Simulation summary

orthorhombic Rh3LiO6 (Pnma, orthorhombic) | DFT (r2SCAN) | formation energy -1.1 eV per atom
trigonal Zr4Li7N7 (P3m1, trigonal) | DFT (r2SCAN) | density 4.23 g/cm³ | energy above competing phases 104 meV/atom | cohesive energy 4.95 eV/atom
trigonal GaPd12Te20Cl3 (P-3m1, trigonal) | r2SCAN+rVV10 | density 7.02 g/cm³ | energy above competing phases 48 meV/atom | cohesive energy 3.49 eV/atom | states at Fermi level 0.42 per eV per atom
Sc9Bi5O5 (P4/n), compare: mixture | LDA against the same mixture relaxed again | energy in LDA above the mixture of its competing phases -7 meV per atom
monoclinic GeSi4C5 (P21, monoclinic), (101) surface plane | DFT (r2SCAN) | surface energy 2.7 J/m²
orthorhombic GaOCl (Pca21, orthorhombic) | optB86b-vdW | magnetic moment 0.0 μB per atom
tetragonal KY(C2O4)2·4H2O (I41/a, tetragonal) | derived from HSE06, and from the study of self-trapping (r2SCAN+rVV10, with the carrier's self-interaction removed), with any spin-orbit correction | computed band gap, with any spin-orbit shift, less the depth of the self-trapped hole's level 1.45 eV
La6(OH)As5F (P2/m), no spin | r2SCAN+D4 | volume 25 Å³ per atom
KYZrO4 (P-421m) | DFT-PBEsol | volume 15 Å³ per atom
tetragonal MoTi7N8 (P4/mmm, tetragonal) | DFT (r2SCAN) | formation energy -1.7 eV per atom
BeAu2O4 (I41/amd) | hybrid DFT (HSE06) | computed band gap 2.9 eV
monoclinic Zr4RbCl5 (P21/m, monoclinic) | r2SCAN+rVV10 | volume 25 Å³ per atom
CsKPtTe3 (P-1) | r2SCAN+rVV10 | formation energy -0.8 eV per atom
tetragonal Ga3Mg6Li2NaTe12 (I-42m, tetragonal) | r2SCAN+rVV10 | volume 32 Å³ per atom
orthorhombic Zn2MgCl6 (I212121, orthorhombic) | hybrid DFT (HSE06) | computed band gap 5.9 eV
monoclinic GaIn15S16 (Pm, monoclinic), (110) surface plane | r2SCAN+rVV10 | surface energy 0.6 J/m²
4H-SiC (P63mc, hexagonal) | r2SCAN (on a learned potential's structures, which DFT didn't relax again where its forces were small, with any size correction from that potential's own relaxations) | migration barrier for interstitial Cu along the easiest path 1.64 eV
chalcopyrite AlInAs2, (110) surface plane | DFT (r2SCAN) | ionization energy 5.4 eV
monoclinic Ag2Y5 (C2/c, monoclinic), (001) surface plane | DFT (r2SCAN) | surface energy 1.1 J/m²
Ni3CoO4 (R-3m) | r2SCAN+U | density 6.69 g/cm³ | energy above competing phases 2 meV/atom
hexagonal GaPtFe (P63/mmc, hexagonal) | DFT (r2SCAN) | volume 14 Å³ per atom
pyrochlore Sn2Ho2O7, (110) surface plane | r2SCAN+rVV10 (remark: 4f levels left out) | semilocal ionisation energy 6.03 eV | semilocal electron affinity 2.43 eV
SrNb2Se4 (Cmm2) | r2SCAN+rVV10 | volume 24 Å³ per atom
orthorhombic NbTiO4 (Aem2, orthorhombic) | DFT (r2SCAN) | formation energy -2.9 eV per atom
orthorhombic Ta3N5 (Cmcm, orthorhombic), (110) surface plane | DFT (r2SCAN) | ionization energy 5.7 eV; vs experiment: Ta3N5 (orthorhombic, Cmcm): ionisation energy = 6.2 eV (nanostructure, UPS)
trigonal Al8Cu9Rh (P-3m1, trigonal) | DFT (r2SCAN) | shear modulus 51 GPa | Young's modulus 137 GPa
monoclinic Mg6Se5S (C2/m, monoclinic) | derived from HSE06, and from the study of doping limits (r2SCAN, against HSE06's band edges) | span between the two doping limits 3.01 eV
monoclinic Tl2Si2O7 (C2/m, monoclinic) | r2SCAN+rVV10 | bulk modulus 145 GPa
hexagonal Rh2NiTi (P63/mmc, hexagonal) | DFT (r2SCAN) | computed band gap 0.0 eV
monoclinic InBiSe2 (P21/m, monoclinic), (21-1) surface plane | r2SCAN+rVV10 | surface energy 0.4 J/m²
rhombohedral MgAg2O2 (R-3m, rhombohedral) | DFT (r2SCAN) | density 7.43 g/cm³ | cohesive energy 3.82 eV/atom | states at Fermi level 0.472 per eV per atom
fluorite-type MgF2 | DFT (r2SCAN) | volume 10 Å³ per atom; vs experiment: MgF2 (P42/mnm): volume = 10.88 Å³/atom (diffraction)